DFT results

MACE-MPA-0 (machine-learned potential) gives Co3NiGeSi3 (space group R3) (remark: without LO-TO splitting) a maximum zone-center phonon frequency (no LO-TO splitting) of 386 cm^-1.
GGA-PBEsol gives AgInFe4O8 (space group F-43m) (remark: not the ground state) a density of 5.940 g/cc, an average nearest-neighbor distance ⟨d<sub>NN</sub>⟩ of 2.029 Å, an a-axis length of 8.626 Å and an average of the 4 shortest interatomic distances from the Ag site of 2.129 Å.
GGA-PBE gives beta-NaS (space group P63/mmc) (+1% biaxial strain in the (0001) plane, other dimensions held) a strain energy of 1.016 meV/atom and a mean in-plane stress (negative in compression) of 0.697 GPa.
When RbAuO2 (Cmcm) is measured, a = 4.56, b = 12.3, c = 5.96 Å (on the paper's own axes). When unstrained RbAuO2 (KCuO2 type, Cmcm) is measured, the density is 6.2 g/cm³ (X-ray diffraction). GGA-PBEsol gives RbAuO2 (space group Cmcm) (+1.6% biaxial strain in the (001) plane) an a-axis length of 4.802 Å, a b-axis lattice constant of 12.29 Å, a lattice constant c of 6.006 Å, a density of 5.894 g/cc, an average nearest-neighbor distance ⟨d<sub>NN</sub>⟩ of 2.213 Å and a shortest bond length from Rb to its first coordination sphere of 2.828 Å.
Experimentally, unstrained Cr2Te3 (P-31c) has an ordered moment of 2.1 μB (for Cr, neutron diffraction). GGA-PBEsol predicts that trigonal Cr<sub>2</sub>Te<sub>3</sub> (space group P-31c) (+3% biaxial strain parallel to (0001), zero out-of-plane strain) has a spin polarization near E<sub>F</sub> of 69.99 %, a largest on-site spin moment of 3.096 μB and a mean in-plane stress (negative in compression) of 3.247 GPa.
MACE-MPA-0 (machine-learned potential) gives tetragonal HfO<sub>4</sub>Ti (space group I-4m2) (+3% uniaxial strain parallel to [001]) a cell volume per atom of 13 Å³/atom.
GGA-PBEsol gives hexagonal As<sub>2</sub>CCa<sub>2</sub>Sc<sub>2</sub> (space group P-6m2) (+1.2% uniaxial strain parallel to [0001]) an a-axis length of 3.947 Å, a lattice constant c of 11.81 Å, a density of 3.459 g/cc, an average nearest-neighbor distance ⟨d<sub>NN</sub>⟩ of 2.574 Å, a shortest bond length from C to its first coordination sphere of 2.279 Å and a maximum first-shell bond length around carbon of 2.553 Å.
LDA (VWN) predicts that rhombohedral GaGe<sub>2</sub>InTe<sub>5</sub> (space group R3m) has a DOS within ~0.2 eV of E<sub>F</sub> of 0.296 states/eV per atom.
PET-OMat-S (machine-learned potential) gives Ta2NbC3 (space group P-3m1) a stiffness matrix element C44 of 210.2 GPa.
In the lab, unstrained CoFe (Pm-3m) shows an ordered moment of 2.8 μB (for Fe, ordered alloy, approximate, neutron diffraction and magnetization). GGA-PBE predicts that B2 CoFe (space group Pm-3m) (-3% biaxial strain in the (001) plane) has a DOS within ~0.2 eV of E<sub>F</sub> of 0.752 states/eV per atom, an average v<sub>F</sub> of 3.709 10⁵ m/s, a spin polarization near E<sub>F</sub> of -61.41 % and a largest on-site spin moment of 2.676 μB.
PET-OMat-S (machine-learned potential) predicts that cubic Hg<sub>2</sub>LaMg (space group Fm-3m) (+2% uniaxial strain parallel to [110]) has a strain energy of 1.170 meV/atom and a uniaxial stress σ (positive in tension) of 0.753 GPa.
revPBE+D3(BJ) gives monoclinic AsGaIn<sub>2</sub>Sb<sub>2</sub> (space group Cm) a cell volume per atom of 30 Å³/atom.
GGA-PBE predicts that orthorhombic Ge<sub>4</sub>NbTa<sub>3</sub> (space group Pmmm) has a calculated bandgap of 0.0 eV.
GGA-PBEsol predicts that MnP-type FeP (ε<sub>biax</sub> = -2% in the (010) plane) (remark: doubtful) has a DOS within ~0.2 eV of E<sub>F</sub> of 0.395 states/eV per atom.
PET-OMAD-S (machine-learned potential) gives trigonal GaN<sub>3</sub>ScY (space group P3m1) a cell volume per atom of 12 Å³/atom.
GGA-PBEsol predicts that trigonal N<sub>3</sub>Ti<sub>2</sub>Zr (space group P-3m1) (with the lattice vectors of ZrV<sub>2</sub>N<sub>3</sub>) has an average nearest-neighbor distance ⟨d<sub>NN</sub>⟩ of 2.100 Å and an average of the 6 shortest interatomic distances from the Ti site of 2.083 Å.
GGA-PBE gives In2PSb (space group P4/mmm) a cell volume per atom of 26 Å³/atom.
r²SCAN gives tetragonal BInSb<sub>2</sub> (space group P-4m2) (ε<sub>biax</sub> = +2% in the (001) plane) (remark: doubtful) a DOS within ~0.2 eV of E<sub>F</sub> of 0.068 states/eV per atom.
HSE06@PBE gives Ba3ZrHf2O9 (space group P4/mmm) (+0.5% biaxial strain in the (001) plane) a calculated lowest direct bandgap of 5.380 eV.
GGA-PBE gives NaNbO3 (space group R3m) (-1.5% biaxial strain in the (0001) plane) a strain energy of 4.753 meV/atom and a mean in-plane stress (negative in compression) of -4.002 GPa.
LDA predicts that monoclinic C<sub>3</sub>GeSi<sub>3</sub>Sn (space group Cm) (ε<sub>biax</sub> = +2.25% in the (001) plane) has a DOS within ~0.2 eV of E<sub>F</sub> of 0.072 states/eV per atom.
GGA-PBEsol gives rhombohedral AgNiPt<sub>2</sub> (space group R-3m) a magnetic moment of 0.3 μB/atom.
GGA-PBE predicts that orthorhombic KLaO<sub>6</sub>Zr<sub>2</sub> (space group Amm2) (remark: doubtful) has an electron effective mass m* of 0.83 m₀.
GGA-PBE predicts that tetragonal Mn<sub>4</sub>Sn<sub>8</sub>Y (space group I4/mmm) has a cell volume per atom of 22 Å³/atom.
GGA-PBE gives hexagonal N<sub>2</sub>W (space group P6<sub>3</sub>/mmc) (+2.4% uniaxial strain parallel to [0001]) a minimum optical phonon frequency ω<sub>min</sub> at the Γ point (imaginary modes negative) of 121.6 cm^-1, an average high-frequency dielectric constant of 14.36 and an orientationally averaged refractive index in the long-wavelength limit of 3.790.
Measurements on unstrained CoSi (P213) find a highest zone-centre phonon of 420 cm⁻¹ (single crystal, infrared reflectivity). GGA-PBE gives FeSi-type CoSi (+3% shear deformation between [001] and [110]) (remark: without LO-TO splitting) a maximum zone-center phonon frequency (no LO-TO splitting) of 432 cm^-1.
rigid-ion Morse (force field) gives orthorhombic Ca<sub>2</sub>O<sub>6</sub>SnTi (space group Pmm2) (at 16 gigapascals) (remark: doubtful) a cell volume per atom of 11 Å³/atom.
SevenNet-0 (machine-learned potential) gives rutile F<sub>2</sub>Fe (+1% [001] uniaxial strain, lateral dimensions fixed) a strain energy of 0.582 meV/atom and a uniaxial stress σ (positive in tension) of 1.454 GPa.
r²SCAN predicts that Pb2ZrTaO6 (space group P4/mmm) has a density of 9.336 g/cc, an average nearest-neighbor distance ⟨d<sub>NN</sub>⟩ of 2.197 Å, an a-axis length of 5.821 Å, a lattice constant c of 4.108 Å and an average of the 12 shortest interatomic distances from the Pb site of 2.909 Å.
r²SCAN predicts that hexagonal CaPb<sub>2</sub> (space group P6<sub>3</sub>/mmc) has a calculated bandgap of 0.0 eV.
PET-OMat-S (machine-learned potential) predicts that trigonal Al<sub>2</sub>C<sub>4</sub>Cr<sub>3</sub>Ti<sub>3</sub> (space group P3m1) has a G<sub>H</sub> of 107.9 GPa, an E<sub>Hill</sub> of 265.9 GPa, a stiffness matrix element C11 of 315.5 GPa, a stiffness matrix element C12 of 90.89 GPa, a stiffness matrix element C13 of 101.1 GPa and a stiffness matrix element C33 of 275.4 GPa.
SevenNet-0 (machine-learned potential) gives Bi2FeAlO6 (space group C2/m, #12) a G<sub>H</sub> of 59.44 GPa, an E<sub>Hill</sub> of 152.8 GPa, a Poisson's ratio (Voigt–Reuss–Hill average) of 0.285, a polycrystalline P-wave velocity of 4.900 km/s, a shear sound speed (polycrystalline) of 2.685 km/s and a Debye temperature (elastic) of 389.1 K.